Calculated properties

* hexagonal intermetallic YRu₂Cu₃ (P6/mmm): DFT (PBEsol) volume 15 Å³ per atom
* HfTiMo2N2 (Pm), +6.75% shear strain between [001] and [010]: WC electronic density of states near the Fermi level (within about 0.2 eV) 0.471 states/eV per atom
* CsCl-type ScSb: DFT (PBEsol) E_form -0.7 eV/atom; vs expt.: ScSb (Fm-3m): formation enthalpy -224 kJ/mol (298 K, direct synthesis calorimetry)
* tetragonal intermetallic PdNi₂Zn (P4/mmm), on the lattice of PdNi2Al: PBEsol+DMFT largest local d moment surviving at long times in the paramagnet 0.396 Bohr magnetons, highest instantaneous on-site magnetic moment of the d electrons 0.997 Bohr magnetons, ratio of the quasiparticle effective mass to the band mass 2.559
* rhombohedral AlGa₂B₂N₅ (R3m): DFT (PBEsol) volume 9 Å³ per atom
* monoclinic C₈H₃₂B₆CrO₂ (P2₁/c), at 1.5 GPa: TASK (remark: not the ground state; doubtful: the cells may be in different spin or electronic states, so their differences needn't come from the stated change) net spin moment 0.1 μB/atom
* cubic Sc₃GeN (Pm3̄m): PET-OMat-S (machine-learned potential) polycrystalline longitudinal elastic wave velocity vl 6.731 km/s, speed of sound (shear waves, polycrystal) 3.967 km/s, Debye temperature (elastic) 511.8 K
* tetragonal intermetallic Re₃FePdNi₃ (P4mm): HSE06 hybrid DFT electronic density of states near the Fermi level (within about 0.2 eV) 0.441 states/eV per atom, spin polarisation in the vicinity of the Fermi level -12.24 %, largest on-site spin moment 3.405 Bohr magnetons
* PtCo2CuAl4 (R-3m), on the lattice of NiCo2CuAl4: r2SCAN meta-GGA average nearest-neighbour interatomic distance 2.444 Å, average of the 8 shortest interatomic distances from the Pt site 2.516 Å
* Ca2OsBiO6 (R-3), -3% biaxial strain in the (0001) plane, other dimensions held: LMBJ net spin moment 0.3 μB/atom
* orthorhombic UTcC₂ (uranium technetium carbide) (Pnma), +3% shear strain between [001] and [100]: r2SCAN meta-GGA average nearest-neighbour interatomic distance 2.169 Å, shortest U nearest-neighbour distance 2.349 Å, longest U–X distance (X = first-shell neighbor) 2.504 Å
* Ag2CdGeTe3Se (Cm): r2SCAN meta-GGA volume 31 Å³ per atom
* trigonal Sn₂GeSSe₅ (P3m1): r2SCAN+rVV10 (remark: doubtful: the gap is so narrow that the bands may be inverted) electron effective mass m* 0.42 m₀
* triclinic C₂₀H₈Br₂Mn₂O₈S₂ (P1̄): LDA+U calculated smallest direct gap 2.018 eV
* orthorhombic Ag₂GeS₃ (Cmc2₁): LC-ωPBE calculated smallest direct gap 6.971 eV; vs expt.: smallest direct gap 2.13 eV (powder, UV-vis diffuse reflectance)
* rhombohedral Pt₄AsN₇ (R3): r2SCAN meta-GGA (remark: doubtful: the gap is so narrow that the bands may be inverted) directional harmonic mean hole mass ⟨1/mh*⟩⁻¹ 0.846 m₀